How well do first-principles methods describe LiCoF4 (P21/c)?

Volume. Calculations give 10.65 Å³/atom with r2SCAN+U, 11.12 Å³/atom with PBE+U, 11.17 Å³/atom with DFT-PBE, 10.45 Å³/atom with r2SCAN+rVV10, 11.33 Å³/atom with SevenNet-l3i5 (machine-learned potential) and 10.63 Å³/atom with DFT (r2SCAN). Measurements give 10.65 Å³/atom (diffraction) and 10.61 Å³/atom (diffraction).

Néel temperature. Calculations give 119 K with r2SCAN+U, 119 K with r2SCAN+U fit to orders, Monte Carlo and 142 K with r2SCAN linear response, Monte Carlo. In the lab it is 150 K (by neutron diffraction, on a powder).